Benchmark for C4H14CaN2O7 (P-1)

Volume. Calculations give 8.88 Å³/atom with r2SCAN+rVV10. In the lab it is 9.30 Å³/atom (293 K, diffraction).